Compound & Symmetry & Case & Theory & Remark & Result & expt. \\
\hline
lithium hexafluoroniobate & R$\bar{3}$ & Ta dopant on a Nb site, site fraction 1/4 & DFT-PBEsol & doubtful & unit-cell parameter a 5.508 Å; change in average atomic volume 0.229 % & - \\
AlSb & F-43m & (110) surface, 13.2 Å film & DFT (LDA) & - & CBM depth below vacuum 4.35 eV & electron affinity = 3.65 eV (single crystal, (110) face, photoelectric threshold minus gap) \\
rhombohedral moly disulfide & - & - & PBE+D3(BJ) & - & stiffness matrix element C44 23.40 GPa & C44 = 16.9 GPa (3-layer polytype, Raman interlayer shear modes) \\
Pb$_{2}$SeS & - & isolated sheet & HSE06@PBE & - & CBM depth below vacuum 2.80 eV & - \\
TaNb$_{3}$Mo$_{2}$ & P$\bar{3}$m1 & (11$\bar{2}$0) facet, 4.6 Å thick film & DFT-PBEsol & - & work function 4.53 eV & - \\
BiSb$_{3}$Se$_{6}$ & - & neutral antisite Bi on the Sb sublattice (site 1 of 3) in a sheet, 20 atoms per supercell & DFT (LDA) & - & ionisation energy 5.56 eV & - \\
In$_{3}$Al$_{2}$P$_{2}$As$_{3}$ & Cm & - & DFT (r2SCAN) & - & unit-cell parameter a 7.169 Å; b-axis lattice constant 4.139 Å; unit-cell parameter c 17.05 Å & - \\
Ti2GeO6 & C222 & - & rigid-ion Morse (force field) & - & polycrystalline shear modulus in the Voigt-Reuss-Hill approximation 18.60 GPa; Hill-averaged Young's modulus 52.48 GPa; max. Γ phonon freq. (computed cell) 1006 cm⁻¹ & - \\
FeNi$_{2}$Ge & P4/mmm & Bi dopant on a Ge site, dopant: Bi, 12.5% & DFT-PBEsol & not the ground state & density of states within about 0.4 eV of the Fermi energy 0.895 states/eV per atom; degree of spin polarisation around E$_{F}$ -49.67 %; net spin magnetic moment per cell 18.39 μ_B; largest local spin magnetic moment μ$_{spin}$ 2.125 μ_B & - \\
Cd$_{2}$HgTe$_{3}$ & I$\bar{4}$m2 & neutral vacant Te site (next to 2 Cd and 2 Hg), 30 atoms per supercell & HSE06@PBE & - & computed largest eigenvalue gap in the neighborhood of the Fermi level 1.412 eV; computed energy separation between the highest filled and lowest empty states 1.412 eV & - \\
BiSbSTe$_{2}$ & Cm & (010) facet, 6.3 Å thick film & DFT-PBEsol & - & avg. NN distance r$_{NN}$ 2.728 Å; film thickness (nucleus to nucleus) 5.225 Å; shortest nearest-neighbor distance 2.506 Å & - \\
InGaSeTe & P-6m2 & Hg substituting for In, 1 in 8 & PBE+D3(BJ) & - & unit-cell parameter a 4.014 Å; unit-cell parameter c 16.61 Å; average bond length at the dopant site (4 nearest neighbors) 2.829 Å; change in average atomic volume -1.265 % & - \\
CsYO$_{2}$ & P6$_{3}$/mmc & neutral interstitial Li, vs. pure elements, 32 atoms/cell & DFT-PBE & doubtful: it includes the strain energy of another functional's geometry & formation enthalpy 1.70 eV & - \\
AlCu & R$\bar{3}$m & neutral vacant Cu site, 32 atoms per supercell & DFT-PBEsol & - & density of states within about 0.4 eV of the Fermi energy 0.346 states/eV per atom & - \\
MgNiO2 & R-3m & (10-10) surface, 3.5 Å film & PET-OMat-S (machine-learned potential) & - & γ$_{surf}$ 1.80 J/m^2 & - \\
BePdF6 & R-3 & Pt substituting for Pd, 1 in 4 & DFT-PBE & doubtful & substitution energy -0.60 eV & - \\
B$_{2}$SbAs & R3m & Si dopant on a B site (next to 3 As and 1 Sb), site fraction 1/16 & rSCAN & - & computed largest eigenvalue gap in the neighborhood of the Fermi level 0.464 eV; computed energy separation between the highest filled and lowest empty states 0.000 eV & - \\
Ni2GeSi & Pmm2 & - & DFT-PBEsol & - & lowest zone-centre optic mode frequency (negative when imaginary) 146.9 cm⁻¹ & - \\
HfZr$_{3}$Si$_{8}$ & C222 & W dopant on a Zr site (next to 10 Si and 4 Zr), dopant: W, 16.7% & PW91 & - & density of states within about 0.4 eV of the Fermi energy 0.297 states/eV per atom & - \\
ScIn$_{2}$GaO$_{6}$ & P$\bar{6}$m2 & (11$\bar{2}$0) facet, 5.1 Å thick film & DFT-PBE & - & γ$_{surf}$ 1.12 J/m^2 & - \\
GeSi$_{2}$C$_{2}$Sn & Cm & (010) facet, 3.4 Å thick film & DFT (r2SCAN) & - & ionisation energy 5.18 eV & - \\
ScZnInO$_{4}$ & R3m & - & MACE-MPA-0 (machine-learned potential) & - & bulk modulus B 135 GPa & - \\
CSi2N4 & P21/m & (010) surface, 4.1 Å film & DFT (r2SCAN) & - & computed lowest direct bandgap 1.320 eV & - \\
SrMg$_{2}$N$_{2}$ & P$\bar{3}$m1 & neutral interstitial Sr, 30 atoms per supercell & DFT-PBE & - & displacement d$_{max}$ of the most displaced host atom 0.355 Å & - \\
Al$_{2}$Ti & Fm$\bar{3}$m & (111) facet, 10.7 Å thick film & DFT-PBEsol & doubtful: the cells may differ in a second way, such as a distortion that only some of them made, so their differences needn't come from the stated change & density of states within about 0.2 eV of the Fermi energy 1.065 states/eV per atom & - \\
ReAg$_{2}$Cl$_{6}$ & R$\bar{3}$ & isolated sheet, 2 ML & DFT (LDA) & - & largest local spin magnetic moment μ$_{spin}$ 2.036 μ_B & - \\
AgCuCl$_{2}$ & P3m1 & (11$\bar{2}$0) facet, 7.9 Å thick film & DFT-PBE & - & ionisation energy 5.44 eV & - \\
silicon(IV) oxide & C2 & neutral vacant Si site (site 1 of 3), 24-atom cell, O-rich growth conditions & rSCAN & doubtful: it includes the strain energy of another functional's geometry & formation enthalpy 6.06 eV & - \\
bismite (bismuth sesquioxide) & - & (010) facet, 4.0 Å thick film & HSE06@PBE & - & computed lowest direct bandgap 4.285 eV & bulk Bi2O3 (β, tetragonal, P-421c): band gap = 2.58 eV \\
PdNiGeSi & Pm & neutral antisite Ge on the Pd sublattice (site 1 of 2), 32 atoms per supercell & DFT-PBEsol & - & density of states within about 0.4 eV of the Fermi energy 0.332 states/eV per atom & - \\
lead monotelluride & Fm$\bar{3}$m & (110) facet, 18.1 Å thick film & hybrid DFT (HSE06) & - & ionisation energy 4.91 eV & PbTe (Fm-3m): ionisation energy = 5 eV (sum of gap and electron affinity) \\
hcp rhenium & P6$_{3}$/mmc & - & DFT-PBE & - & unit-cell parameter a 2.774 Å; unit-cell parameter c 4.481 Å & a = 2.76, c = 4.46 Å (hcp, 298 K) \\